## tetragonal PbHgSi₂P₄ [#82]
DFT-PBEsol results
density ρ: 5.658 g/cm3
average nearest-neighbor distance: 2.363 Å
cell parameter a: 6.242 Å
c-axis length: 8.858 Å
mean distance between the lead site and the 4 closest atoms: 2.830 Å

## rhombohedral AgInSeTe [#160], (0001) in-plane biaxial strain of -2.4%
TM results
remark: doubtful
mean carrier speed at the Fermi energy: 3.252 10⁵ m/s

## tetragonal lithium zinc aluminum selenide LiZn₂AlSe₄ [#82]
PET-MAD-S 1.6 (machine-learned potential) results
V/N: 22.7 Å^3/atom

## Cs2CrClBr5 [I4mm], -1.2% biaxial strain in the (001) plane
DFT-PBEsol results
V/N: 31.2 Å^3/atom

## tetragonal intermetallic CrNi₂Al₃ [#123], (001) in-plane biaxial strain of -2%
MACE-MPA-0 (machine-learned potential) results
remark: not the ground state
total energy per atom referenced to zero strain: 2.165 meV/atom
mean biaxial stress (tension positive): -1.286 GPa

## orthorhombic indium antimonide InSb [#63], (100) in-plane biaxial strain of +1%
PET-OMat-S (machine-learned potential) results
total energy per atom referenced to zero strain: 1.597 meV/atom
mean biaxial stress (tension positive): 0.829 GPa

## AgP₂BiSe₆, nanosheet
AM05 results
remark: doubtful
reciprocal of the direction-averaged inverse hole effective mass: 1.017 m0

## monoclinic tungsten oxide W₁₈O₄₉ [#10]
MS-PBEl results
near-Fermi-level density of states (DOS, window half-width ≈ 0.4 eV): 0.185 states/eV per atom

## anorpiment (As₂S₃) [#2], at 1 GPa
r²SCAN+D3(BJ) results
cell parameter a: 5.716 Å
b-axis length: 8.616 Å
c-axis length: 10.01 Å
density ρ: 3.494 g/cm3
average nearest-neighbor distance: 2.255 Å
smallest first-neighbour distance of arsenic: 2.249 Å
observed: As2S3 (P-1): a = 5.758, b = 8.717, c = 10.268 Å (single crystal, single-crystal X-ray diffraction, on the paper's own axes); As2S3 (orpiment, P21/c) at ambient pressure: density 3.48 g/cm³ (calculated from X-ray cell)

## rhombohedral intermetallic BaLa₂Fe [#166]
DFT (r2SCAN) results
formation energy from the elements: 0.36 eV atom⁻¹

## trigonal FeGa₂S₄, ferromagnetic (101̄0) planes stacked antiferromagnetically
rev-vdW-DF2 results
magnetic moment: 0.00 μB/atom

## monoclinic Ta₆CoC₃S₆ [#12]
DFT (LDA) results
remark: doubtful: it includes the strain energy of another functional's geometry
formation energy from the elements: -1.03 eV atom⁻¹

## monoclinic intermetallic Cu₂InGa₄ [#12], (100) in-plane biaxial strain of +1.5%
PET-OMAD-S (machine-learned potential) results
total energy per atom referenced to zero strain: 1.812 meV/atom
mean biaxial stress (tension positive): 1.019 GPa

## rhombohedral SiCl₃ [#148], under biaxial strain of -2.4% in the (0001) plane, other dimensions fixed
r²SCAN+D3(BJ) results
electron effective mass m*: 1.33 m0

## trigonal vanadium chromium gallium carbide VCrGaC [#164]
DFT (r2SCAN) results
remark: without LO-TO splitting
highest-frequency Γ mode without LO–TO splitting: 710 cm⁻¹

## magnesium chloride MgCl₂, nanosheet, +0.5% in-plane biaxial strain
GW (G0W0 from r²SCAN) results
remark: doubtful
calculated minimum direct energy gap: 10.04 eV

## Ag12Bi3Sn [P4/mmm]
DFT (r2SCAN) results
formation energy from the elements: 0.09 eV atom⁻¹

## monoclinic titanium tin platinum selenide TiSn₂PtSe₈ [#10]
PET-OMat-S+D3(BJ) (machine-learned potential) results
remark: doubtful: it relaxed to a cell whose proportions differ from the given one's by over 8%
polycrystalline shear modulus in the Voigt-Reuss-Hill approximation: 20.08 GPa
VRH Young's modulus: 52.09 GPa
Poisson's ratio (Hill): 0.297

## cubic sodium rhenium fluoride NaReF₆ [#225]
DFT (r2SCAN) results
magnetic moment: 0.25 μB/atom

## trigonal Sr₄Au₄AsPBi₂ [#156]
PET-MAD-S 1.6 (machine-learned potential) results
C44: 24.45 GPa
Poisson's ratio (Hill): 0.287
polycrystalline longitudinal elastic wave velocity vl: 3.136 km/s
polycrystalline transverse sound velocity: 1.713 km/s
Debye temperature (elastic): 189.3 K

## La2FeGe4 [Amm2]
hybrid DFT (HSE06) results
remark: doubtful
V/N: 22.5 Å^3/atom

## orthorhombic In₂Ga₃As₂Bi₃ [#44], (001) in-plane biaxial strain of +1.5%
SOGGA results
near-Fermi-level density of states (DOS, window half-width ≈ 0.2 eV): 0.115 states/eV per atom

## orthorhombic Ti₄MoGeSi₂ [#44], (001) in-plane biaxial strain of -2.4%
HISS results
calculated band gap Eg: 0.00 eV

## trigonal BaFeTeO₆ [#149]
PET-OMat-S+D3(BJ) (machine-learned potential) results
C44: 31.69 GPa
Poisson's ratio (Hill): 0.413
polycrystalline longitudinal elastic wave velocity vl: 4.702 km/s
polycrystalline transverse sound velocity: 1.806 km/s
Debye temperature (elastic): 246.1 K